DFT results

MgZr6Al (Amm2) by PET-OMAD-S (machine-learned potential) → volume per atom 20.9 Å^3/atom
Co2WSi3 (P-4m2), +1.6% biaxial strain in the (001) plane by HSE06 → volume per atom 13.5 Å^3/atom
CoSe (I4/m) by r2SCAN → volume per atom 15.9 Å^3/atom; vs observed: CoSe (P63/mmc): volume = 15.12 Å³/atom (diffraction)
C18H16N2O4 (P-1), pressure: 4.5 GPa by PET-OMat-S+D3(BJ) (machine-learned potential) → volume per atom 7.8 Å^3/atom; vs observed: C18H16N2O4 (P-1) at ambient pressure: volume = 9.92 Å³/atom (293 K, diffraction)
Fe3Si2 (R-3m), (0001) plane strained biaxially by -2.25% by r2SCAN (remark: doubtful) → volume per atom 12.4 Å^3/atom
ScTaS4 (P2/m), (100) plane strained biaxially by +0.8% by r2SCAN+D3(BJ) → volume per atom 21.3 Å^3/atom
WMo2Si2C5 (P3m1) by PBEsol → volume per atom 11.7 Å^3/atom
wolframite-type NiWO4, parallel spin alignment by PBEsol → volume per atom 10.4 Å^3/atom; vs observed: NiWO4 (P2/c): volume = 10.65 Å³/atom (diffraction)
stibnite Sb2S3 (Pnma), -1.5% biaxial strain in the (100) plane by rev-vdW-DF2 → volume per atom 23.8 Å^3/atom; vs observed: unstrained Sb2S3 (Pnma): volume = 24.37 Å³/atom (diffraction)
Am (I4/mmm) by PBEsol (remark: doubtful) → volume per atom 23.2 Å^3/atom; vs observed: Am (Fm-3m): volume = 29.30 Å³/atom (diffraction)
roquesite (CuInS2) by LDA → volume per atom 20.2 Å^3/atom; vs observed: volume = 21.20 Å³/atom (diffraction)
C6H5FN2 (P-1), at 3 GPa by PET-MAD-S 1.6+D3(BJ) (machine-learned potential) → volume per atom 8.6 Å^3/atom